{"formula": "Cd₃PbSe₂Te₂", "sg": "Amm2", "xc": "GW (G₀W₀@HSE06)", "calculated smallest direct gap [eV]": 2.213}
{"formula": "Bi2Se3", "sg": "C2/m", "xc": "rVV10", "highest zone-centre vibration of the computed cell [cm⁻¹]": 169.3}
{"formula": "yttrium orthoniobate (YNbO₄)", "sg": "C2/m", "observed": "YNbO4 (C2/c): volume = 12.22 Å³/atom (diffraction)", "xc": "MACE-MPA-0 (machine-learned potential)", "volume [Å³ per atom]": 16}
{"formula": "YAlO3", "sg": "P21/m", "xc": "TASK", "mean electron effective mass [electron masses]": 0.56}
{"formula": "ZnMgSSe", "sg": "R3m", "case": "pressure: 1.5 GPa", "xc": "DFT-PBEsol", "remark": "without LO-TO splitting", "highest zone-center phonon frequency [cm⁻¹]": 392}
{"formula": "SrPdCuGe₂ (strontium palladium copper germanide)", "sg": "I4̄m2", "case": "pressure: 16 GPa", "xc": "DFT-HSE06", "density of states within about 0.2 eV of the Fermi level [states/eV per atom]": 0.320}
{"formula": "SiCN₂", "sg": "Pmn2₁", "case": "+2% equibiaxial strain in (001)", "xc": "PBEsol+D3(BJ)", "mean electronic relative permittivity": 5.600, "long-wavelength refractive index (mean over directions)": 2.366}
{"formula": "W-Ni compound WNi", "sg": "Cmcm", "xc": "DFT-r2SCAN", "density of states within about 0.2 eV of the Fermi level [states/eV per atom]": 0.712}
{"formula": "LiTaN₂ (lithium tantalum nitride)", "sg": "I4̄2d", "xc": "DFT-PBEsol", "remark": "doubtful", "hole mass (harmonic mean over directions) [m_e]": 1.567}
{"formula": "HfZr₂MoN₄ (hafnium zirconium molybdenum nitride)", "sg": "P2/m", "xc": "DFT-r2SCAN", "density of states within about 0.2 eV of the Fermi level [states/eV per atom]": 0.271}
{"formula": "Sc-Nb-Mn compound ScNb₂Mn₃", "sg": "P4/mmm", "case": "pressure: 4 GPa", "xc": "r2SCAN-L", "remark": "doubtful: the cells may be in different spin or electronic states, so their differences needn't come from the stated change", "net magnetic moment [μB per atom]": 0.7}
{"formula": "TiP-type molybdenum monocarbide", "case": "pressure: 4 GPa", "xc": "r2SCAN+SOC", "volume [Å³ per atom]": 10}
{"formula": "GaInB₂Sb₄", "sg": "Amm2", "xc": "HISS", "calculated smallest direct gap [eV]": 0.271, "shear modulus (Hill average) [GPa]": 49.61, "Young's modulus (Hill average) [GPa]": 121.9, "Poisson's ratio (Hill average)": 0.229, "Vickers hardness (empirical estimate) [GPa]": 7.491, "longitudinal speed of sound in a polycrystal [km/s]": 4.845}
{"formula": "Y-Au-In compound YAuIn₅", "sg": "P4/mmm", "xc": "PET-OMAD-S (machine-learned potential)", "shear modulus (Hill average) [GPa]": 14.46, "Young's modulus (Hill average) [GPa]": 40.29, "elastic constant C11 [GPa]": 83.85, "elastic constant C12 [GPa]": 42.97, "elastic constant C13 [GPa]": 58.17, "elastic constant C33 [GPa]": 78.65}
{"formula": "MgSc2HfN4", "sg": "P2/m", "xc": "DFT-PBEsol", "calculated band gap [eV]": 0.0}
{"formula": "W-Nb compound W₂Nb", "sg": "Cmmm", "xc": "DFT-r2SCAN", "density of states within about 0.2 eV of the Fermi level [states/eV per atom]": 0.418}